Hartree-Fock predicts that K2MgZrS4 in P2/m has a volume of 24.9 Å³/atom.
PBE0 predicts that KSeAsS in Cc has a calculated band gap of 2.98 eV.
HSE06 predicts that full-Heusler SnPd2Sc (remark: doubtful: it includes the strain energy of another functional's geometry) has an E_form of -1.08 eV/atom.
LDA gives SnAgCsCl6 in #149 a volume of 31.6 Å³/atom.
SevenNet-0 (machine-learned potential) predicts that AlCu6Ge in #187 has a B0 of 117 GPa.
r2SCAN predicts that Al3N2Sb in #156 (at the lattice parameters of Al3N2As) has a nearest-neighbor distance averaged over all atoms of 1.979 Å and a mean distance between the antimony site and the 4 closest atoms of 2.548 Å.
OFR2 gives Pb2AuNi in #164 a volume of 21.4 Å³/atom.
PBEsol gives Tl2PtCl6 in Fm-3m a lowest zone-center optical phonon frequency (negative if imaginary) of 25.90 1/cm.
PBEsol predicts that NbYO4 in #141 (sheared by +3% between the [100] and [001] axes) has a calculated band gap of 4.09 eV. When unstrained NbYO4 (monoclinic fergusonite, C2/c) is measured, the band gap is 4.55 eV (powder, UV-vis diffuse reflectance).
r2SCAN predicts that Y2TiIn2 in Immm has a theoretical density of 5.761 g/cm³ and a lattice parameter a of 4.383 Å.
PBEsol predicts that Ni2Ru3 in #65 has a volume of 12.3 Å³/atom.
HLE16 gives PbLi2GeS4 in #121 (+2.4% strain along the [001] axis, no transverse cell relaxation) a calculated band gap of 2.94 eV. As measured, unstrained PbLi2GeS4 (I-42m) has an optical gap of 2.41 eV (reported as an indirect gap, at an unstated temperature).